Simulation summary

| Formula | Space group | Case | Functional | Result | observed |
|---|---|---|---|---|---|
| AgCu19 | P-1 | Li substituting for Cu (site 9 of 10), 1 in 38 | PBEsol | ΔE_sub -0.08 eV | - |
| Bi2O2Se (bismuth oxyselenide) | C2/c | - | r2SCAN | mean atomic volume 20.2 A^3/atom | Bi2O2Se (I4/mmm): volume 18.49 Å³/atom (diffraction) |